We ran DFT-r2SCAN on Mn3FeSi4 (R3, no. 146) and found that its largest atomic moment is 2.11 μB, its magnetisation is 0.91 T, its size of the spin polarisation at Fermi level is 53 % and its lead of parallel spins over the best other order is 60 meV per magnetic atom.
When HfSnO4 (P2/c) is calculated with DFT-r2SCAN, the calculated least direct gap is 4.24 eV.
When Y5ZnTe4 (I4/m) is calculated with phonons alone in r²SCAN, at 300 K, the mean free path of electrons at 300 K in r2SCAN is 8.0 nm.
We ran DFT-r2SCAN on TiTa2Nb2 (R-3m, no. 166) and found that its bulk modulus is 170 GPa.
We ran r²SCAN, harmonic on BaSr2Ti2O7 (I4/mmm) and found that its lowest optical phonon at Γ (negative if imaginary) by r2SCAN is 27 cm⁻¹, its highest phonon at Γ without the LO shift by r2SCAN is 638 cm⁻¹, its lowest phonon among the waves that double the cell (negative if imaginary) by r2SCAN is 21 cm⁻¹, its most imaginary phonon (negative, or 0 if there is none) by r2SCAN is 0 cm⁻¹, its top of the phonon spectrum by r2SCAN is 775 cm⁻¹ and its mean phonon frequency by r2SCAN is 300 cm⁻¹.
When In4SnSe8 (R3m, no. 160) is calculated with r²SCAN+rVV10, the density is 5.75 g/cm³, the energy above competing phases is 12 meV/atom and the cohesive energy is 3.35 eV/atom.
When SrSn3Te4 (Pm, no. 6) is calculated with r²SCAN+rVV10, the volume is 32.9 Å³/atom.
We ran Boltzmann equation in r²SCAN on CaZn7O8 (P3m1, no. 156) and found that its ratio of the best direction's lattice thermal conductivity to the worst's at 300 K by the Boltzmann equation in r2SCAN is 1.08, its lattice thermal conductivity in its worst direction at 300 K by the Boltzmann equation in r2SCAN is 12.64 W/(m K), its mean width of the phonons, as a share of their frequency, at 300 K by the Boltzmann equation in r2SCAN is 1.45 % and its mean lattice thermal conductivity in r2SCAN at 300 K is 12.98 W/(m K).
When Cs3BiO3 (P213) is calculated with r²SCAN+rVV10, the density is 5.73 g/cm³, the energy above competing phases is -106 meV/atom and the cohesive energy is 3.46 eV/atom.
We ran DFT-r2SCAN on Cu2ZrSe2S (C2/m) and found that its volume is 20.5 Å³/atom.
We ran DFT-HSE06 on Rb2AgRhBr6 (P-3m1, no. 164) and found that its calculated least direct gap is 2.29 eV and its calculated band gap with spin-orbit coupling is 2.18 eV.
We ran DFT-r2SCAN on Sr3Si6O9N4 (P3, no. 143) and found that its bulk modulus is 89 GPa.
When Mg2CdS3 (Cc, no. 9) is calculated with r²SCAN+rVV10, the lattice thermal conductivity along a at 300 K by the Boltzmann equation in r2SCAN is 7.81 W/(m K), the lattice thermal conductivity along b at 300 K by the Boltzmann equation in r2SCAN is 6.67 W/(m K), the lattice thermal conductivity along c at 300 K by the Boltzmann equation in r2SCAN is 8.16 W/(m K), the free path beyond which half of the heat is carried at 300 K by the Boltzmann equation in r2SCAN is 160.0 nm, the mean lattice thermal conductivity with one isotope of each element at 300 K by the Boltzmann equation in r2SCAN is 7.61 W/(m K) and the share of the heat-carrying phonons' scattering that is by four-phonon collisions at 300 K by the Boltzmann equation in r2SCAN is 11.8 %.
When Sr4Te3 (R-3m) is calculated with rev-vdW-DF2, the net magnetic moment is 0.00 μB/atom.
We ran DFT-r2SCAN on Ti2ZnAl (P4/mmm, no. 123) and found that its formation energy is -0.36 eV/atom.
When La2Pt4ZnSi3 (P-4m2, no. 115) is calculated with DFT-r2SCAN, the rise of the highest Raman-active line for 1% of linear compression is 21.4 cm⁻¹.
When FeGe3 (P-1, no. 2) is calculated with DFT-r2SCAN, the formation energy is 0.25 eV/atom.
We ran DFT-r2SCAN on Ca2FeMoO6 (P2_1/c, no. 14) and found that its shear modulus is 84 GPa and its Young's modulus is 216 GPa.
We ran Meep, on r²SCAN on PrZrIr (Pnma, no. 62) and found that its contrast of the mask's dense lines is 92.0 % and its mask's difference in best focus between two pitches is 12.5 nm.
When Sr2Zr7O16 (R-3, no. 148) (temperature: 300, mass of: Zr, mass: 178.5) is calculated with Boltzmann equation in r²SCAN, with Zr's mass set to 178.5, the share of the lattice thermal conductivity that is tunnelling between modes at 300 K by the Boltzmann equation in r2SCAN, with one element's mass changed is 11.05 %, the share of the heat-carrying phonons' scattering that is by four-phonon collisions at 300 K by the Boltzmann equation in r2SCAN, with one element's mass changed is 3.9 %, the free path beyond which half of the heat is carried at 300 K by the Boltzmann equation in r2SCAN, with one element's mass changed is 47.5 nm, the lattice thermal conductivity along a at 300 K by the Boltzmann equation in r2SCAN, with one element's mass changed is 5.39 W/(m K), the lattice thermal conductivity along b at 300 K by the Boltzmann equation in r2SCAN, with one element's mass changed is 5.39 W/(m K) and the lattice thermal conductivity along c at 300 K by the Boltzmann equation in r2SCAN, with one element's mass changed is 6.27 W/(m K).
When YNiC2 (Amm2, no. 38) is calculated with DFT-r2SCAN, the density is 5.88 g/cm³, the energy above competing phases is -67 meV/atom, the cohesive energy is 6.44 eV/atom and the states at Fermi level is 0.27 per eV per atom.
We ran HSEsol on Ba2H2O (Ibam, no. 72) and found that its electronic permittivity is 3.26, its lowest optical vibration at Γ is 70 cm⁻¹ and its highest vibration at Γ, with the longitudinal shift is 916 cm⁻¹.
When scandium disilicate (Sc2Si2O7) (P-1, no. 2) is calculated with DFT-r2SCAN, the volume is 11.4 Å³/atom. Experimentally, Sc2Si2O7 (C2/m) has a volume of 11.47 Å³/atom (diffraction).
We ran r²SCAN+rVV10 on urea phase I (CH4ON2) and found that its net magnetic moment is 0.00 μB/atom.